Calculated properties

| Formula | Symmetry | Theory | Volume per atom [A^3/atom] | experimental value |
|---|---|---|---|---|
| cubic titanium tin oxide TiSn6O8 | F-43m | DFT-r2SCAN | 20.2 | - |
| β-antimony tetroxide | C2/c | r2SCAN+rVV10 | 12.7 | volume = 12.66 Å³/atom (diffraction) |